{"compound": "α-MoMnO₄", "method": "r2SCAN+U+rVV10", "volume [Å³/atom]": 14.2, "experiment": "volume 14.23 Å³/atom (diffraction)"}
{"compound": "V₂CoS₄", "space_group": "C2/m, #12", "method": "r²SCAN", "volume [Å³/atom]": 16.2}
{"compound": "HfSi", "space_group": "Cmcm, #63", "method": "r²SCAN", "volume [Å³/atom]": 16.9, "experiment": "HfSi (Pnma): volume 16.97 Å³/atom (diffraction)"}
{"compound": "Ru₂Tl₂O₇", "space_group": "Fd-3m, #227", "method": "r²SCAN", "volume [Å³/atom]": 12.1}
{"compound": "Sr₂Sc₂B₄O₁₁", "space_group": "P-1, #2", "method": "r2SCAN+rVV10", "volume [Å³/atom]": 11.5, "experiment": "volume 11.60 Å³/atom (diffraction)"}
{"compound": "Ta₃O₆N", "space_group": "Cm, #8", "method": "r2SCAN+rVV10", "volume [Å³/atom]": 13.7}
{"compound": "Ni3GeS4", "space_group": "C2", "method": "r²SCAN", "volume [Å³/atom]": 17.1}
{"compound": "SrMg4Ge2", "space_group": "P42/mnm", "method": "r²SCAN", "volume [Å³/atom]": 23.0}
{"compound": "Zr₅HfC₄", "space_group": "C2/m, #12", "method": "r²SCAN", "volume [Å³/atom]": 15.5}
{"compound": "Sc6Sn2O", "space_group": "P-3m1", "method": "r²SCAN", "volume [Å³/atom]": 19.9}
{"compound": "Hf3GaC", "space_group": "Cmcm", "method": "r²SCAN", "volume [Å³/atom]": 16.9}
{"compound": "TaTiGaO₆", "space_group": "P4₂nm, #102", "method": "r2SCANh", "volume [Å³/atom]": 10.6}